With HISS, we obtain for CH₆F₆N₃As (space group R3̄m, #166) a computed min. direct gap of 6.296 eV.
Calculations on Na₃TaF₈ (space group C2/c, #15) with B1WC yield a computed min. direct gap of 6.834 eV.
With HSEsol, we obtain for KNaSr₂Cl₆ (space group R3, #146) (under uniaxial strain of +2.25% in the [112̄0] direction) a computed min. direct gap of 6.462 eV.
Calculations on InSnS3 (space group C2/m) (on the lattice of InGeS3) with HSE06+D3(BJ) yield a computed min. direct gap of 1.962 eV.
Calculations on LuCuZnAs₂ (space group P3m1, #156) with HSEsol yield a computed min. direct gap of 1.228 eV.
Calculations on C₆H₁₄N₄O₄Te₂ (space group P1̄, #2) (at 0.5 GPa) with LDA yield a computed min. direct gap of 1.573 eV.
With DD-PBE0, we obtain for NaCdF₃ (space group R3c, #161) (under uniaxial strain of +1% in the [112̄0] direction) a computed min. direct gap of 8.314 eV and a median optical transition energy E_med of 18.07 eV.
With HSE, we obtain for Cs₂SeS₂ (space group Cmc2₁, #36) (uniaxial ε_[001] = -3%, ε⊥ = 0) a computed min. direct gap of 2.243 eV and a hole conductivity effective mass (directional harmonic mean) of 3.661 m₀.
Calculations on HgCd₂Te₃ (space group Imm2, #44) with MN15 yield a computed min. direct gap of 1.639 eV.
Calculations on KLuS2 (space group R-3m) with PBEsol+D3 yield a computed min. direct gap of 2.920 eV.
With MN15-L, we obtain for Ba₂CaS₃ (space group P3̄m1, #164) a computed min. direct gap of 2.697 eV.
With r²SCAN, we obtain for CuAgSbO3 (space group Pc) a computed min. direct gap of 1.409 eV.
Calculations on Ga2SnSi3O11 (space group P1) with HSE06+D3(BJ) yield a computed min. direct gap of 4.428 eV.
Calculations on C₈H₄I₂O₂ (space group C2/c, #15) with r²SCAN+D3(BJ)-ATM yield a computed min. direct gap of 3.573 eV.
With r²SCAN+D3(BJ), we obtain for In₇GaTe₃Se₅ (space group P3m1, #156) (at 1.5 GPa) a computed min. direct gap of 0.408 eV.
Calculations on chalcopyrite CuGaS₂ (under uniaxial strain of -0.75% in the [100] direction) with evGW@r²SCAN yield a computed min. direct gap of 2.099 eV. Measurements on unstrained CuGaS2 (chalcopyrite, I-42d) find a band gap of 2.43 eV (direct).
With HSE, we obtain for Ag₂CaGeS₂Se₂ (space group Fmm2, #42) a computed min. direct gap of 2.154 eV.
With AM05, we obtain for KNbO₃ (space group Amm2, #38) a computed min. direct gap of 2.898 eV.
With rev-vdW-DF2, we obtain for GeI₄ (space group C2/c, #15) a computed min. direct gap of 1.452 eV.
Calculations on COSe (space group R3m, #160) (at the lattice parameters of COS) with TASK yield a computed min. direct gap of 5.186 eV.
With evGW@r²SCAN, we obtain for cotunnite (PbCl₂) a computed min. direct gap of 5.924 eV. Experiment gives it a band gap of 4.86 eV (probably a direct gap, at an unstated temperature, from optical spectra, on microcrystals embedded in NaCl).
Calculations on Na₂AgTlF₆ (space group R3, #146) (-3% (112̄0) biaxial strain) with B3LYP yield a computed min. direct gap of 3.074 eV.
With GLLB-SC, we obtain for β-cristobalite SiO₂ (space group I4̄2d, #122) a computed min. direct gap of 10.30 eV. Experiment gives SiO2 (P42/mnm) an optical gap of 8.75 eV (single crystal, 290 K, optical absorption threshold).
With LAK, we obtain for ZnHF (space group Pmn2₁, #31) a computed min. direct gap of 3.929 eV.